Simulation summary

Within r2SCAN+U+rVV10, the monoclinic Y5W2O12 (11-2) surface (C2/m, #12) (remark: the crystal distorts in a learned potential) is found to have a semilocal electron affinity of 2.60 eV and a semilocal ionisation energy of 3.85 eV.
the tetragonal Y2MgCu2 (201) surface (P4/mbm, #127) was studied in DFT-r2SCAN, where its work function equals 3.4 eV.
Within DFT-HSE06, monoclinic Bi4HfSi5O18 (Pm, #6) is found to have a theoretical band gap of 5.2 eV.
Within r2SCAN+rVV10, monoclinic ZrMoO4 (P2/c, #13) is found to have a magnetic moment of 0.3 μB per atom.
Within DFT-r2SCAN, Mn3Fe3Cu2 (Pmmm) is found to have a volume of 13 Å³ per atom.
Sc2Ni2Ge3 (Cmcm) was studied in DFT-r2SCAN, where its formation energy equals -0.7 eV per atom.
Within r2SCAN+rVV10, triclinic Ca35WN12Te18 (P1, #1) is found to have a theoretical band gap of 0.8 eV.
fergusonite dysprosium niobate was studied in DFT-r2SCAN, where its energy of the cheapest swap of two unlike atoms equals 2.63 eV.
Within DFT-r2SCAN, monoclinic SrSc15Ge32 (Cm, #8) is found to have a bulk modulus of 81 GPa.
the alpha-tungsten carbide (10-10) surface was studied in DFT-PBEsol, where its surface energy equals 4.0 J/m². In experiments on WC (P-6m2), the mean surface energy is 2.8 J/m².
double perovskite Ba2ScNbO6 (Fm-3m, #225) was studied in DFT-r2SCAN, where its magnetic moment equals 0.0 μB per atom.
trigonal barium tetragermanate (P321, #150) was studied in r2SCAN+rVV10, where its volume equals 13 Å³ per atom. Experiment gives BaGe4O9 (P3) a volume of 13.17 Å³/atom (diffraction).
Within r2SCAN, against HSE06's band edges, oxygen in an interstitial position (O(i)) in zinc-blende ZnSe is found to have a defect's acceptor level, above the valence-band top of 1.54 eV and a defect's deepest level, from the nearer band edge of 0.88 eV.
Within RPBE, the monoclinic AgSn2As3 (11-1) surface (Cc, #9) is found to have a surface energy of 0.3 J/m².
the orthorhombic BaCuZn2 (041) surface (Cmcm, #63) was studied in DFT-r2SCAN, where its surface energy equals 0.7 J/m².
BaAg2SnS4 (I222) was studied in DFT-HSE06, where its theoretical least direct gap equals 1.94 eV.